Relaxed structures from a DFT study of Cu on Ge's site in GeO2 (P3121)

They can include metastable forms and reference structures, such as a clean host or a free molecule. Learned potentials proposed many of the starting structures, and made any amorphous part.

A periodic cell (CuGe23O48, charge -3), relaxed in r2SCAN with forces of up to 0.13 eV/Å left:
72
Lattice="-4.9875 -8.6387 0 -9.9751 0 0 0 0 -11.3487" pbc="T T T"
Ge -3.697 -6.229 -11.202
Ge -10.989 -2.084 -11.228
O -6.562 -0.049 -11.089
O -4.293 -4.546 -10.958
O -9.267 -4.77 -10.786
O -1.635 -0.481 -10.845
O -8.639 -7.345 -9.967
O -6.287 -2.8 -10.02
O -11.365 -3.227 -9.935
O -14.077 -7.163 -9.842
Ge -5.29 -4.169 -9.557
Cu -7.866 -0.156 -9.579
Ge -2.605 -0.015 -9.457
Ge -10.293 -4.518 -9.35
O -6.374 -5.453 -8.979
O -9.184 -1.499 -9.022
O -3.65 -1.334 -8.964
O -11.295 -5.881 -8.908
O -6.65 -8.185 -8.054
O -4.285 -3.896 -8.11
O -11.658 -8.617 -7.873
O -9.305 -4.114 -7.949
Ge -6.024 -6.583 -7.666
Ge -8.716 -2.435 -7.677
Ge -3.608 -2.377 -7.551
Ge -11.128 -7.03 -7.531
O -9.383 -7.006 -7.094
O -4.396 -6.847 -7.076
O -7.032 -2.734 -7.134
O -1.976 -2.693 -6.976
O -6.887 -5.995 -6.217
O -4.492 -1.651 -6.209
O -11.846 -6.115 -6.129
O -9.386 -1.863 -6.097
Ge -6.219 -1.842 -5.861
Ge -8.563 -6.265 -5.744
Ge -13.532 -6.226 -5.666
Ge -11.048 -2.04 -5.602
O -4.152 -4.627 -5.204
O -6.814 -0.333 -5.179
O -9.223 -4.751 -5.132
O -1.671 -0.444 -5.148
O -6.275 -2.899 -4.399
O -13.837 -7.285 -4.266
O -8.704 -7.316 -4.315
O -11.264 -3.096 -4.197
Ge -5.222 -4.19 -3.861
Ge -12.805 -8.633 -3.775
Ge -7.669 -8.622 -3.779
Ge -10.21 -4.431 -3.707
O -6.255 -5.529 -3.34
O -8.854 -1.326 -3.252
O -11.259 -5.721 -3.159
O -3.682 -1.32 -3.248
O -11.755 -8.305 -2.405
O -6.663 -8.169 -2.407
O -9.116 -4.006 -2.379
O -4.205 -3.891 -2.449
Ge -6.032 -6.589 -1.941
Ge -8.525 -2.417 -1.886
Ge -3.521 -2.39 -1.84
Ge -11.18 -6.793 -1.716
O -9.453 -6.98 -1.371
O -4.382 -6.812 -1.429
O -1.851 -2.658 -1.352
O -6.832 -2.534 -1.446
O -6.945 -5.943 -0.567
O -4.343 -1.677 -0.474
O -11.995 -5.934 -0.425
O -9.345 -1.847 -0.44
Ge -8.579 -6.278 -0.01
Ge -6.081 -1.661 -0.045

A periodic cell (CuGe23O48, charge -3, atomic moments summing to 1.6 μB), relaxed in r2SCAN:
72
Lattice="-4.9875 -8.6387 0 -9.9751 0 0 0 0 -11.3487" pbc="T T T"
Ge -3.708 -6.248 -11.3
Ge -11.044 -2.027 -11.271
Ge -6.1 -1.653 -11.346
O -6.602 -0.05 -10.961
O -4.301 -4.598 -10.931
O -1.7 -0.433 -10.864
O -9.262 -4.724 -10.81
O -14.083 -7.32 -10.028
O -8.699 -7.311 -9.952
O -6.302 -2.801 -9.979
O -11.349 -3.133 -9.922
Ge -7.655 -8.636 -9.457
Ge -5.301 -4.178 -9.538
Cu -12.798 -8.609 -9.446
Ge -10.287 -4.45 -9.378
O -6.358 -5.497 -8.991
O -3.706 -1.324 -8.959
O -11.283 -5.828 -8.93
O -9.075 -1.305 -8.891
O -6.677 -8.203 -8.057
O -4.268 -3.913 -8.11
O -11.576 -8.577 -7.955
O -9.284 -4.029 -7.99
Ge -11.073 -6.976 -7.562
Ge -6.043 -6.61 -7.649
Ge -8.681 -2.381 -7.623
Ge -3.598 -2.384 -7.553
O -9.35 -6.987 -7.096
O -4.376 -6.85 -7.138
O -7.003 -2.721 -7.1
O -1.946 -2.679 -7.01
O -11.835 -6.129 -6.161
O -6.873 -5.994 -6.196
O -4.467 -1.68 -6.183
O -9.379 -1.823 -6.058
Ge -6.178 -1.896 -5.786
Ge -13.528 -6.24 -5.699
Ge -8.554 -6.249 -5.716
Ge -11.06 -2.006 -5.611
O -4.149 -4.647 -5.205
O -1.726 -0.421 -5.17
O -6.77 -0.349 -5.178
O -9.215 -4.716 -5.15
O -13.833 -7.315 -4.315
O -8.745 -7.305 -4.298
O -6.286 -2.945 -4.342
O -11.278 -3.062 -4.205
Ge -5.226 -4.256 -3.845
Ge -7.801 -0.002 -3.785
Ge -2.744 -0.007 -3.784
Ge -10.211 -4.391 -3.723
O -6.293 -5.588 -3.369
O -8.844 -1.329 -3.258
O -3.761 -1.346 -3.272
O -11.272 -5.7 -3.223
O -11.764 -8.294 -2.388
O -6.717 -8.228 -2.397
O -9.139 -3.994 -2.363
O -4.242 -3.93 -2.412
Ge -6.081 -6.64 -1.959
Ge -8.547 -2.4 -1.869
Ge -11.173 -6.749 -1.776
Ge -3.584 -2.395 -1.845
O -4.399 -6.82 -1.512
O -9.462 -6.963 -1.378
O -1.903 -2.653 -1.367
O -6.856 -2.508 -1.396
O -6.939 -5.964 -0.558
O -12 -5.92 -0.465
O -4.378 -1.645 -0.47
O -9.379 -1.79 -0.436
Ge -8.591 -6.255 -0.012

A periodic cell (CuGe23O48, charge -1, atomic moments summing to 1.9 μB), relaxed in r2SCAN:
72
Lattice="-4.9875 -8.6387 0 -9.9751 0 0 0 0 -11.3487" pbc="T T T"
Ge -11.086 -2.002 -11.301
Ge -6.153 -1.774 -11.316
O -4.273 -4.558 -10.95
O -6.795 -0.199 -10.933
O -9.205 -4.692 -10.821
O -1.72 -0.415 -10.841
O -8.754 -7.314 -9.96
O -13.817 -7.128 -9.938
O -11.291 -3.079 -9.916
O -6.276 -2.872 -9.923
Ge -5.247 -4.234 -9.512
Ge -2.729 0.001 -9.458
Cu -12.895 -8.628 -9.45
Ge -10.235 -4.403 -9.405
O -11.258 -5.768 -8.991
O -6.3 -5.558 -8.998
O -8.814 -1.504 -8.981
O -3.763 -1.325 -8.955
O -6.705 -8.223 -8.077
O -4.215 -3.946 -8.096
O -11.778 -8.438 -7.969
O -9.261 -4.074 -7.969
Ge -11.134 -6.862 -7.595
Ge -6.094 -6.637 -7.615
Ge -8.594 -2.476 -7.567
Ge -3.596 -2.391 -7.56
O -9.442 -7.023 -7.078
O -4.447 -6.912 -7.077
O -1.928 -2.627 -7.056
O -6.93 -2.746 -7.028
O -11.901 -6.044 -6.203
O -6.952 -5.996 -6.208
O -4.438 -1.708 -6.166
O -9.382 -1.769 -6.13
Ge -8.62 -6.271 -5.717
Ge -13.566 -6.246 -5.689
Ge -11.061 -1.951 -5.657
Ge -6.119 -1.94 -5.693
O -9.222 -4.703 -5.183
O -4.215 -4.674 -5.187
O -6.727 -0.37 -5.178
O -1.723 -0.38 -5.181
O -13.771 -7.309 -4.287
O -8.759 -7.309 -4.287
O -11.267 -3.002 -4.25
O -6.271 -2.962 -4.254
Ge -10.221 -4.338 -3.778
Ge -5.234 -4.301 -3.79
Ge -7.745 0 -3.783
Ge -2.739 -0.001 -3.785
O -11.256 -5.678 -3.313
O -6.279 -5.638 -3.319
O -8.781 -1.331 -3.281
O -3.769 -1.333 -3.283
O -11.719 -8.268 -2.386
O -6.714 -8.259 -2.388
O -9.204 -3.965 -2.38
O -4.239 -3.935 -2.383
Ge -11.109 -6.699 -1.873
Ge -6.076 -6.689 -1.911
Ge -8.58 -2.393 -1.877
Ge -3.637 -2.368 -1.849
O -9.428 -6.934 -1.399
O -4.397 -6.872 -1.439
O -6.916 -2.593 -1.361
O -1.971 -2.648 -1.356
O -6.918 -6.013 -0.512
O -11.923 -5.897 -0.537
O -9.44 -1.727 -0.492
O -4.462 -1.611 -0.492
Ge -8.586 -6.248 -0.007
Ge -3.614 -6.159 -0.004

A periodic cell (CuGe23O48, charge +1), relaxed in r2SCAN with forces of up to 0.20 eV/Å left:
72
Lattice="-4.9875 -8.6387 0 -9.9751 0 0 0 0 -11.3487" pbc="T T T"
Ge -8.713 -6.239 -11.329
Ge -11.086 -1.957 -11.284
O -6.827 -0.245 -11.143
O -1.724 -0.361 -10.855
O -9.357 -4.682 -10.85
O -4.156 -4.461 -10.814
O -6.36 -2.856 -10
O -8.797 -7.297 -9.922
O -11.344 -3.004 -9.881
Ge -5.303 -4.17 -9.492
Cu -11.9 -8.596 -9.408
Ge -7.68 -8.569 -9.435
Ge -10.328 -4.365 -9.407
O -8.941 -1.559 -9.061
O -6.229 -5.6 -9.043
O -3.754 -1.248 -8.954
O -8.66 -0.213 -9.038
O -11.27 -5.77 -8.919
O -6.633 -8.179 -8.068
O -4.318 -3.85 -8.067
O -9.267 -4.019 -8.026
O -11.438 -8.359 -7.726
Ge -5.995 -6.603 -7.597
Ge -3.594 -2.327 -7.574
Ge -8.634 -2.475 -7.486
Ge -10.952 -6.709 -7.433
O -4.298 -6.765 -7.16
O -9.23 -6.817 -7.065
O -6.942 -2.654 -7.054
O -1.928 -2.618 -7.086
O -4.411 -1.666 -6.153
O -11.796 -5.93 -6.085
O -6.752 -5.941 -6.131
O -9.425 -1.679 -6.136
Ge -13.479 -6.234 -5.677
Ge -11.102 -1.954 -5.662
Ge -6.083 -1.919 -5.685
Ge -8.432 -6.177 -5.642
O -9.095 -4.619 -5.156
O -1.744 -0.376 -5.191
O -4.098 -4.675 -5.072
O -6.729 -0.394 -5.126
O -13.813 -7.34 -4.335
O -8.722 -7.264 -4.266
O -11.294 -3.034 -4.282
O -6.202 -2.978 -4.251
Ge -10.234 -4.367 -3.828
Ge -5.264 -4.377 -3.811
Ge -7.826 -0.053 -3.797
Ge -2.789 -0.036 -3.825
O -11.257 -5.738 -3.42
O -3.794 -1.42 -3.355
O -6.37 -5.632 -3.307
O -8.872 -1.379 -3.309
O -11.824 -8.287 -2.394
O -6.823 -8.327 -2.367
O -9.306 -4.025 -2.364
O -4.204 -4.047 -2.258
Ge -11.149 -6.732 -1.961
Ge -6.285 -6.727 -1.91
Ge -8.66 -2.454 -1.916
Ge -3.6 -2.317 -1.862
O -6.966 -2.701 -1.48
O -4.586 -6.789 -1.408
O -9.539 -7.012 -1.337
O -1.98 -2.677 -1.323
Ge -3.751 -5.35 -0.884
O -12.046 -5.777 -0.749
O -7.066 -5.965 -0.537
O -9.439 -1.763 -0.494
O -4.507 -1.662 -0.536
Ge -6.223 -1.848 -0.123

A periodic cell (CuGe23O48, charge +1, atomic moments summing to 1.9 μB), relaxed in r2SCAN with forces of up to 0.25 eV/Å left:
72
Lattice="-4.9875 -8.6387 0 -9.9751 0 0 0 0 -11.3487" pbc="T T T"
Ge -8.682 -6.234 -11.326
Ge -11.087 -1.972 -11.277
O -6.671 -0.159 -11.052
O -9.339 -4.682 -10.849
O -4.17 -4.46 -10.837
O -1.709 -0.373 -10.84
O -6.345 -2.841 -9.987
O -8.757 -7.275 -9.912
O -11.4 -3.074 -9.928
Ge -5.3 -4.173 -9.499
Ge -7.679 -8.576 -9.431
Cu -12.261 -8.547 -9.398
Ge -10.34 -4.388 -9.421
O -6.22 -5.607 -9.05
O -9.004 -0.221 -9.064
O -9.18 -1.594 -8.979
O -3.736 -1.271 -8.967
O -11.276 -5.794 -8.936
O -4.309 -3.866 -8.074
O -6.666 -8.179 -8.04
O -9.284 -4.048 -8.031
O -11.39 -8.414 -7.848
Ge -6.007 -6.607 -7.597
Ge -3.59 -2.34 -7.582
Ge -10.927 -6.768 -7.482
Ge -8.673 -2.511 -7.459
O -4.307 -6.796 -7.164
O -9.217 -6.828 -7.074
O -6.967 -2.658 -7.072
O -1.931 -2.637 -7.068
O -4.422 -1.677 -6.169
O -11.779 -6.023 -6.114
O -6.755 -5.928 -6.135
O -9.428 -1.715 -6.091
Ge -13.467 -6.255 -5.694
Ge -6.093 -1.929 -5.705
Ge -8.437 -6.169 -5.649
Ge -1.141 -1.963 -5.641
O -9.082 -4.604 -5.154
O -6.755 -0.402 -5.161
O -1.753 -0.378 -5.193
O -4.072 -4.686 -5.098
O -13.797 -7.334 -4.329
O -8.723 -7.252 -4.27
O -11.289 -3.035 -4.253
O -6.188 -2.986 -4.268
Ge -5.237 -4.38 -3.835
Ge -10.193 -4.341 -3.802
Ge -7.806 -0.045 -3.793
Ge -2.789 -0.02 -3.824
O -11.21 -5.722 -3.413
O -3.796 -1.403 -3.356
O -6.351 -5.623 -3.317
O -8.849 -1.363 -3.278
O -11.8 -8.275 -2.392
O -6.811 -8.313 -2.373
O -9.25 -3.996 -2.347
O -4.182 -4.039 -2.275
Ge -11.119 -6.72 -1.956
Ge -6.265 -6.716 -1.919
Ge -8.622 -2.421 -1.874
Ge -3.578 -2.31 -1.872
O -4.562 -6.786 -1.426
O -1.947 -2.656 -1.355
O -6.923 -2.602 -1.437
O -9.506 -7 -1.341
Ge -3.736 -5.34 -0.902
O -12.031 -5.766 -0.751
O -7.037 -5.952 -0.543
O -4.442 -1.65 -0.52
O -9.423 -1.758 -0.449
Ge -6.15 -1.788 -0.067

A periodic cell (CuGe23O48, charge +3), relaxed in r2SCAN with forces of up to 0.15 eV/Å left:
72
Lattice="-4.9875 -8.6387 0 -9.9751 0 0 0 0 -11.3487" pbc="T T T"
Ge -8.637 -6.225 -11.345
Ge -11.057 -1.928 -11.311
O -6.743 -0.272 -11.05
O -9.301 -4.664 -10.881
O -4.105 -4.419 -10.852
O -1.693 -0.346 -10.844
O -6.312 -2.872 -9.963
O -8.789 -7.274 -9.94
O -11.203 -2.928 -9.846
Ge -7.735 -8.597 -9.468
Ge -5.261 -4.224 -9.519
Ge -10.266 -4.369 -9.444
Cu -7.338 -0.008 -9.442
O -6.168 -5.68 -9.133
O -9.076 -0.21 -9.147
O -11.297 -5.734 -9
O -3.792 -1.298 -9.021
O -9.495 -1.281 -8.721
O -6.727 -8.207 -8.062
O -9.156 -4.143 -8.076
O -4.325 -3.908 -8.064
O -11.569 -8.366 -7.895
Ge -6.043 -6.638 -7.654
Ge -3.653 -2.349 -7.616
Ge -11.052 -6.696 -7.535
O -9.368 -6.936 -7.075
O -4.37 -6.883 -7.142
O -1.99 -2.617 -7.096
O -6.974 -2.873 -6.786
Ge -8.661 -3.283 -6.662
O -6.869 -5.899 -6.259
O -11.873 -5.955 -6.173
O -4.454 -1.621 -6.217
O -9.5 -1.839 -6.126
Ge -8.483 -6.302 -5.718
Ge -13.547 -6.23 -5.699
Ge -1.246 -1.901 -5.682
Ge -6.05 -1.932 -5.583
O -9.088 -4.566 -5.323
O -6.765 -0.382 -5.181
O -1.763 -0.296 -5.211
O -4.159 -4.654 -5.14
O -13.781 -7.278 -4.298
O -11.342 -2.999 -4.291
O -8.705 -7.197 -4.231
O -6.107 -2.9 -4.091
Ge -12.766 -8.626 -3.789
Ge -7.732 -8.608 -3.783
Ge -5.215 -4.365 -3.778
Ge -10.218 -4.252 -3.831
O -11.08 -5.738 -3.544
O -3.744 -1.372 -3.367
O -6.312 -5.638 -3.313
O -8.807 -1.326 -3.286
O -9.181 -3.957 -2.457
O -11.749 -8.223 -2.402
O -6.757 -8.296 -2.349
O -4.123 -4.021 -2.265
Ge -11.039 -6.664 -2.025
Ge -6.202 -6.697 -1.888
Ge -8.582 -2.389 -1.893
Ge -3.545 -2.277 -1.881
O -9.447 -6.974 -1.378
O -4.499 -6.764 -1.401
O -6.901 -2.655 -1.444
O -1.922 -2.652 -1.347
Ge -3.665 -5.309 -0.918
O -11.94 -5.675 -0.847
O -6.985 -5.932 -0.522
O -4.43 -1.608 -0.538
O -9.373 -1.751 -0.445
Ge -6.104 -1.899 -0.076

A periodic cell (CuGe23O48, charge +3, atomic moments summing to 1.7 μB), relaxed in r2SCAN with forces of up to 0.13 eV/Å left:
72
Lattice="-4.9875 -8.6387 0 -9.9751 0 0 0 0 -11.3487" pbc="T T T"
Ge -8.654 -6.24 -11.341
Ge -11.058 -1.958 -11.302
O -6.648 -0.249 -11.148
O -9.328 -4.684 -10.881
O -1.711 -0.375 -10.855
O -4.123 -4.433 -10.85
O -6.308 -2.842 -9.977
O -8.803 -7.297 -9.938
O -11.244 -2.956 -9.847
Ge -7.726 -8.607 -9.468
Cu -11.986 -8.515 -9.499
Ge -5.277 -4.213 -9.519
Ge -10.283 -4.371 -9.44
O -8.957 -0.126 -9.299
O -6.191 -5.664 -9.128
O -11.287 -5.757 -8.972
O -3.822 -1.272 -8.996
O -9.302 -1.215 -8.868
O -6.699 -8.21 -8.078
O -9.164 -4.143 -8.08
O -4.345 -3.896 -8.063
O -11.677 -8.278 -7.804
Ge -6.03 -6.636 -7.659
Ge -3.672 -2.341 -7.603
Ge -11.051 -6.636 -7.453
O -4.358 -6.848 -7.141
O -2.011 -2.619 -7.089
O -9.373 -6.941 -7.038
O -6.983 -2.886 -6.774
Ge -8.673 -3.287 -6.66
O -6.857 -5.909 -6.256
O -4.481 -1.609 -6.212
O -11.89 -5.883 -6.118
O -9.508 -1.851 -6.124
Ge -8.464 -6.304 -5.695
Ge -3.596 -6.204 -5.682
Ge -1.247 -1.912 -5.681
Ge -6.073 -1.932 -5.571
O -9.094 -4.579 -5.317
O -6.787 -0.38 -5.175
O -1.763 -0.305 -5.212
O -4.197 -4.636 -5.128
O -13.8 -7.269 -4.292
O -11.358 -3.014 -4.293
O -8.698 -7.205 -4.215
O -6.129 -2.888 -4.072
Ge -12.795 -8.627 -3.789
Ge -7.73 -8.623 -3.783
Ge -5.246 -4.358 -3.76
Ge -10.233 -4.264 -3.83
O -11.097 -5.746 -3.524
O -3.735 -1.394 -3.376
O -6.338 -5.636 -3.298
O -8.831 -1.329 -3.281
O -9.187 -3.972 -2.463
O -11.768 -8.238 -2.406
O -6.76 -8.311 -2.345
O -4.123 -4.041 -2.266
Ge -11.053 -6.684 -2.015
Ge -6.22 -6.709 -1.883
Ge -8.6 -2.402 -1.898
Ge -3.517 -2.306 -1.899
O -6.916 -2.689 -1.46
O -9.458 -6.992 -1.375
O -4.517 -6.778 -1.4
O -1.897 -2.68 -1.36
Ge -3.679 -5.328 -0.91
O -11.958 -5.713 -0.823
O -4.406 -1.655 -0.553
O -7 -5.949 -0.512
O -9.375 -1.773 -0.44
Ge -6.091 -1.919 -0.123

A periodic cell (CuGe23O48, charge -2, atomic moments summing to 1 μB), relaxed in r2SCAN with forces of up to 0.11 eV/Å left:
72
Lattice="-4.9875 -8.6387 0 -9.9751 0 0 0 0 -11.3487" pbc="T T T"
Ge -3.656 -6.286 -11.281
Ge -11.01 -2.071 -11.252
Ge -6.059 -1.695 -11.346
O -4.246 -4.64 -10.897
O -6.564 -0.107 -10.921
O -9.258 -4.769 -10.807
O -1.651 -0.473 -10.848
O -14.029 -7.376 -10.03
O -8.652 -7.342 -9.972
O -6.278 -2.866 -10.006
O -11.335 -3.188 -9.923
Ge -5.272 -4.222 -9.531
Cu -7.804 -0.081 -9.453
Ge -2.636 -0.028 -9.463
Ge -10.284 -4.511 -9.378
O -6.329 -5.539 -8.993
O -3.679 -1.356 -8.985
O -11.284 -5.884 -8.937
O -9.119 -1.334 -8.868
O -4.285 -3.916 -8.083
O -6.694 -8.221 -8.038
O -9.295 -4.074 -7.986
O -11.587 -8.629 -7.905
Ge -11.097 -7.016 -7.554
Ge -6.066 -6.63 -7.629
Ge -8.722 -2.421 -7.609
Ge -3.614 -2.381 -7.557
O -9.375 -6.997 -7.088
O -4.408 -6.869 -7.105
O -7.037 -2.729 -7.094
O -1.976 -2.671 -6.983
O -11.86 -6.144 -6.173
O -6.905 -5.992 -6.199
O -4.494 -1.646 -6.217
O -9.403 -1.865 -6.041
Ge -6.202 -1.859 -5.822
Ge -13.542 -6.246 -5.689
Ge -8.582 -6.245 -5.722
Ge -11.084 -1.996 -5.597
O -9.237 -4.71 -5.164
O -4.142 -4.647 -5.209
O -1.713 -0.399 -5.161
O -6.795 -0.335 -5.17
O -6.258 -2.909 -4.369
O -13.827 -7.303 -4.291
O -8.739 -7.288 -4.293
O -11.284 -3.046 -4.186
Ge -5.208 -4.214 -3.859
Ge -12.785 -8.625 -3.763
Ge -7.702 -8.602 -3.773
Ge -10.2 -4.363 -3.728
O -6.265 -5.54 -3.359
O -3.707 -1.313 -3.258
O -11.244 -5.679 -3.224
O -8.836 -1.302 -3.219
O -11.75 -8.269 -2.382
O -6.685 -8.174 -2.401
O -9.111 -3.977 -2.386
O -4.212 -3.896 -2.436
Ge -6.04 -6.594 -1.958
Ge -8.52 -2.398 -1.858
Ge -3.535 -2.382 -1.853
Ge -11.136 -6.73 -1.792
O -4.37 -6.798 -1.504
O -9.433 -6.973 -1.392
O -1.862 -2.658 -1.367
O -6.827 -2.503 -1.418
O -6.923 -5.946 -0.564
O -11.957 -5.944 -0.459
O -4.34 -1.674 -0.468
O -9.341 -1.849 -0.402
Ge -8.563 -6.28 -0.02

A periodic cell (CuGe23O48, atomic moments summing to 2.8 μB), relaxed in r2SCAN with forces of up to 0.22 eV/Å left:
72
Lattice="-4.9875 -8.6387 0 -9.9751 0 0 0 0 -11.3487" pbc="T T T"
Ge -3.616 -6.262 -11.336
Ge -11.08 -1.936 -11.344
O -9.23 -4.685 -10.855
O -4.251 -4.679 -10.874
O -1.738 -0.366 -10.862
O -6.735 -0.333 -10.911
O -6.294 -2.969 -9.953
O -13.812 -7.257 -9.885
O -8.777 -7.307 -9.945
O -11.278 -2.995 -9.941
Ge -7.734 -8.638 -9.458
Ge -5.256 -4.306 -9.465
Cu -7.737 -0.006 -9.46
Ge -10.242 -4.334 -9.45
O -11.282 -5.669 -8.964
O -6.292 -5.643 -8.972
O -8.836 -1.379 -9.021
O -3.785 -1.334 -8.973
O -6.73 -8.27 -8.051
O -4.243 -3.953 -8.061
O -11.729 -8.306 -8.006
O -9.236 -3.964 -8.042
Ge -11.097 -6.716 -7.551
Ge -6.094 -6.702 -7.569
Ge -8.605 -2.38 -7.577
Ge -3.606 -2.389 -7.567
O -9.413 -6.934 -7.08
O -4.428 -6.943 -7.062
O -6.931 -2.621 -7.083
O -1.936 -2.633 -7.069
O -11.909 -6.006 -6.151
O -6.919 -6.009 -6.166
O -9.417 -1.684 -6.165
O -4.433 -1.691 -6.169
Ge -8.592 -6.244 -5.675
Ge -3.61 -6.241 -5.666
Ge -6.107 -1.929 -5.682
Ge -1.115 -1.926 -5.672
O -9.23 -4.678 -5.188
O -4.239 -4.67 -5.185
O -6.73 -0.355 -5.189
O -1.752 -0.358 -5.19
O -13.77 -7.297 -4.258
O -8.788 -7.299 -4.269
O -11.276 -2.981 -4.265
O -6.301 -2.986 -4.278
Ge -12.733 -8.637 -3.784
Ge -7.749 -8.636 -3.785
Ge -10.242 -4.322 -3.783
Ge -5.254 -4.313 -3.782
O -11.285 -5.652 -3.291
O -6.283 -5.656 -3.299
O -8.779 -1.341 -3.308
O -3.793 -1.34 -3.303
O -11.716 -8.283 -2.38
O -6.742 -8.276 -2.378
O -9.227 -3.966 -2.381
O -4.24 -3.957 -2.38
Ge -11.094 -6.709 -1.887
Ge -6.099 -6.711 -1.893
Ge -8.595 -2.397 -1.901
Ge -3.598 -2.391 -1.894
O -4.428 -6.963 -1.397
O -9.42 -6.948 -1.4
O -6.919 -2.636 -1.416
O -1.928 -2.631 -1.399
O -11.919 -6.019 -0.485
O -6.923 -6.008 -0.496
O -9.413 -1.698 -0.502
O -4.421 -1.696 -0.493
Ge -8.595 -6.25 -0.001
Ge -6.104 -1.922 -0.018

A periodic cell (CuGe23O48, charge +2, atomic moments summing to 0.8 μB), relaxed in r2SCAN with forces of up to 0.21 eV/Å left:
72
Lattice="-4.9875 -8.6387 0 -9.9751 0 0 0 0 -11.3487" pbc="T T T"
Ge -8.64 -6.239 -11.338
Ge -11.042 -1.984 -11.286
O -6.676 -0.225 -11.18
O -9.333 -4.699 -10.866
O -4.088 -4.475 -10.828
O -1.687 -0.394 -10.845
O -6.305 -2.866 -10.01
O -8.77 -7.3 -9.944
O -11.274 -3.01 -9.863
Cu -12.095 -8.602 -9.485
Ge -7.709 -8.615 -9.467
Ge -5.277 -4.211 -9.534
Ge -10.304 -4.413 -9.422
O -8.987 -0.082 -9.241
O -6.195 -5.658 -9.128
O -11.302 -5.781 -8.956
O -3.793 -1.291 -9.009
O -9.365 -1.189 -8.838
O -6.719 -8.198 -8.058
O -9.154 -4.128 -8.097
O -4.346 -3.897 -8.07
O -11.745 -8.355 -7.756
Ge -6.047 -6.62 -7.652
Ge -3.665 -2.348 -7.612
Ge -11.113 -6.763 -7.478
O -9.401 -6.948 -7.053
O -4.386 -6.826 -7.126
O -2.002 -2.615 -7.089
O -6.983 -2.891 -6.779
Ge -8.677 -3.275 -6.678
O -6.892 -5.895 -6.259
O -4.465 -1.629 -6.209
O -11.877 -5.893 -6.139
O -9.505 -1.852 -6.091
Ge -8.508 -6.297 -5.723
Ge -13.548 -6.202 -5.691
Ge -1.25 -1.907 -5.676
Ge -6.074 -1.921 -5.593
O -9.105 -4.562 -5.326
O -6.775 -0.382 -5.16
O -1.767 -0.3 -5.209
O -4.175 -4.633 -5.123
O -13.801 -7.268 -4.3
O -11.364 -3.004 -4.284
O -8.705 -7.191 -4.227
O -6.122 -2.881 -4.091
Ge -12.789 -8.618 -3.789
Ge -7.74 -8.606 -3.786
Ge -5.232 -4.341 -3.766
Ge -10.223 -4.248 -3.831
O -11.082 -5.729 -3.521
O -3.734 -1.38 -3.362
O -6.329 -5.616 -3.301
O -8.832 -1.304 -3.252
O -9.162 -3.954 -2.476
O -6.759 -8.289 -2.355
O -11.732 -8.223 -2.442
O -4.11 -4.035 -2.266
Ge -11.034 -6.682 -2.017
Ge -6.211 -6.691 -1.892
Ge -8.563 -2.393 -1.884
Ge -3.512 -2.295 -1.881
O -6.883 -2.682 -1.458
O -9.428 -6.972 -1.391
O -4.506 -6.771 -1.419
O -1.879 -2.66 -1.373
Ge -3.664 -5.328 -0.914
O -11.939 -5.694 -0.842
O -6.986 -5.939 -0.513
O -4.389 -1.671 -0.528
O -9.362 -1.804 -0.423
Ge -6.102 -1.845 -0.108

A periodic cell (CuGe23O48, charge +2, atomic moments summing to 2.7 μB), relaxed in r2SCAN with forces of up to 0.19 eV/Å left:
72
Lattice="-4.9875 -8.6387 0 -9.9751 0 0 0 0 -11.3487" pbc="T T T"
Ge -8.633 -6.234 -11.339
Ge -11.065 -1.985 -11.287
O -6.652 -0.197 -11.112
O -9.319 -4.69 -10.871
O -4.084 -4.475 -10.829
O -1.722 -0.399 -10.849
O -6.299 -2.874 -9.998
O -8.778 -7.291 -9.945
O -11.315 -3.042 -9.891
Cu -12.22 -8.569 -9.471
Ge -7.729 -8.612 -9.462
Ge -5.267 -4.217 -9.53
Ge -10.3 -4.406 -9.434
O -9.244 -0.084 -9.269
O -6.181 -5.668 -9.127
O -11.289 -5.778 -8.958
O -3.798 -1.298 -9.004
O -9.56 -1.207 -8.84
O -9.156 -4.11 -8.105
O -4.336 -3.906 -8.065
O -6.764 -8.188 -8.038
O -11.618 -8.403 -7.816
Ge -6.04 -6.63 -7.651
Ge -3.658 -2.354 -7.608
Ge -11.057 -6.778 -7.505
O -9.349 -6.923 -7.069
O -4.376 -6.856 -7.131
O -1.994 -2.62 -7.085
O -6.977 -2.887 -6.782
Ge -8.675 -3.257 -6.689
O -11.856 -5.965 -6.153
O -6.854 -5.888 -6.246
O -4.452 -1.639 -6.199
O -9.498 -1.841 -6.085
Ge -8.477 -6.281 -5.721
Ge -13.533 -6.226 -5.701
Ge -1.244 -1.906 -5.674
Ge -6.064 -1.926 -5.592
O -9.089 -4.551 -5.331
O -6.778 -0.39 -5.161
O -1.766 -0.302 -5.204
O -4.142 -4.65 -5.131
O -13.789 -7.273 -4.296
O -11.351 -3.007 -4.285
O -8.693 -7.183 -4.231
O -6.104 -2.897 -4.097
Ge -12.78 -8.623 -3.78
Ge -7.738 -8.603 -3.783
Ge -5.21 -4.358 -3.78
Ge -10.203 -4.244 -3.829
O -11.064 -5.727 -3.527
O -3.745 -1.367 -3.358
O -6.314 -5.623 -3.308
O -8.832 -1.299 -3.241
O -9.143 -3.949 -2.473
O -6.753 -8.289 -2.355
O -11.733 -8.22 -2.423
O -4.111 -4.033 -2.269
Ge -11.024 -6.674 -2.02
Ge -6.2 -6.692 -1.892
Ge -8.569 -2.383 -1.867
Ge -3.523 -2.29 -1.882
O -9.419 -6.965 -1.397
O -4.495 -6.768 -1.42
O -1.886 -2.652 -1.387
O -6.882 -2.623 -1.439
Ge -3.656 -5.322 -0.917
O -11.93 -5.682 -0.85
O -6.978 -5.939 -0.516
O -4.386 -1.671 -0.516
O -9.381 -1.802 -0.413
Ge -6.094 -1.825 -0.07
